Simulation summary

With DFT-PBEsol, we obtain for a (110)-oriented surface of GaP (gallium monophosphide) (3.9 Å film) a mean nearest-neighbour distance of 2.282 Å, a distance between the top and bottom atomic planes of the slab of 2.332 Å and a minimum interatomic distance of 2.282 Å.
Calculations on a neutral selenium antisite on the tellurium site (site 2 of 3) in WMoSeTe3 in P3m1, trigonal (24-atom cell) with GLLB-SC yield a computed width of the largest electronic gap close to EF of 0.723 eV and a computed energy separation between the highest filled and lowest empty states of 0.723 eV.
Calculations on TiSn3O8 in P3m1 with DFT-PBEsol yield a cell volume per atom of 27.7 Å³ per atom.
Calculations on GeSi2 in Imm2, orthorhombic with DFT-PBE yield a cell volume per atom of 21.5 Å³ per atom.
With revPBE, we obtain for a (11-20)-oriented surface of CdSiP2 (cadmium silicon diphosphide) in R3m, rhombohedral (3.9 Å film) a computed minimum vertical band gap of 1.416 eV. Measurements on bulk CdSiP2 (I-42d) find a smallest direct gap of 2.65 eV (298 K).
Calculations on a (11-20)-oriented ordered Cd0.5Zn0.5S surface in R3m, rhombohedral (5.9 Å film) with PET-OMat-S (machine-learned potential) yield a surface energy of 0.36 J m⁻².
With rSCAN, we obtain for a (100)-oriented surface of YNbO4 (yttrium orthoniobate) in P21, monoclinic (10.2 Å film) (remark: doubtful: it includes the strain energy of another functional's geometry) a surface energy of 1.18 J m⁻².
With rev-vdW-DF2, we obtain for Pb4SSe2Te in Cm, monoclinic a hole effective mass mh* harmonically averaged over directions of 0.198 m0.
Calculations on a film, in (001) orientation, of CoFe intermetallic (about 8 Å thick ({110} on the underlying cubic axes), with Mn for the outermost Fe) with DFT-PBEsol (remark: doubtful) yield a magnetic moment per atom of 2.19 μB/atom.
With DFT (LDA), we obtain for a sheet of alpha-SnO in P4/nmm (3 layers) a conduction band minimum below the vacuum level of 4.04 eV. In the lab, SnO (P4/nmm) shows an electron affinity of 3.8 eV (printed film about 4 nm thick, UPS).
Calculations on Ca3Au intermetallic in Pnma, orthorhombic with DFT-PBEsol yield a cell volume per atom of 31.6 Å³ per atom. Measurements on it find a volume of 33.03 Å³/atom (diffraction).
With DFT-PBEsol, we obtain for a (110)-oriented Heusler ZrCo2Sn surface in Fm-3m, cubic (6.6 Å film) an electronic DOS in a window of about ±0.2 eV centered on the Fermi energy of 0.752 states/eV per atom, a spin polarisation near the Fermi level of -5.69 % and a maximum spin magnetic moment on a single atom of 0.426 μ_B.
Calculations on a (100)-oriented SrZnPF surface in P4/nmm, tetragonal (6.1 Å film) with vdW-DF2 yield a valence band maximum below the vacuum level of 3.69 eV.
With DFT-r2SCAN, we obtain for WS3 (tungsten(VI) sulfide) in Pm-3m, cubic a cell volume per atom of 25.3 Å³ per atom.
Calculations on rutile tin(IV) oxide with DFT-PBEsol yield a ΔHf of -1.78 eV per atom. As measured, it has a formation enthalpy of -580.7 kJ/mol (tetragonal, 298 K).
With HSEsol, we obtain for the (10-10) surface of w-BN in P63mc (6.6 Å film) a computed Eg of 5.55 eV. Measurements on bulk BN (h-BN, P63/mmc) find a band gap of 6.1 eV.
With DFT-PBE, we obtain for TaNb5C2N4 in Cm a cell volume per atom of 11.8 Å³ per atom.
Calculations on Sb substituting for Se (3-fold site) in a sheet of Bi2Se3 (4.76% Sb) with DFT-PBEsol (remark: doubtful) yield a net spin magnetic moment per cell of 0.481 μ_B and a maximum spin magnetic moment on a single atom of 0.048 μ_B.
Calculations on aluminum-site gallium (next to 9 Al and 3 Cu) in CuAl3 intermetallic in P-3m1, trigonal (1 in 27) with DFT-PBEsol yield an electronic DOS in a window of about ±0.4 eV centered on the Fermi energy of 0.316 states/eV per atom.
Calculations on the (0001) surface of hcp Ni in P63/mmc (8.0 Å film) with DFT (LDA) yield a mean nearest-neighbour distance of 2.409 Å, a distance between the top and bottom atomic planes of the slab of 5.911 Å and a minimum interatomic distance of 2.409 Å.
Calculations on a (110)-oriented ordered Sn0.5Si0.5O2 surface in I41/amd, tetragonal (4.6 Å film) with DFT-PBE yield a valence band maximum below the vacuum level of 7.87 eV.
With DFT-PBE, we obtain for a neutral F interstitial in HfTiO4 in P-421m (24-atom cell) a largest atomic shift in the host crystal of 2.469 Å.
Calculations on molybdenum-site tantalum in WMoSTe3 in P3m1, trigonal (1 in 4) with DFT-r2SCAN (remark: doubtful: it includes the strain energy of another functional's geometry) yield a ΔE_sub of -0.89 eV.
Calculations on ordered Ta0.5Nb2.5N5 in Cm, monoclinic with DFT-PBEsol yield a ΔHf of -1.04 eV per atom.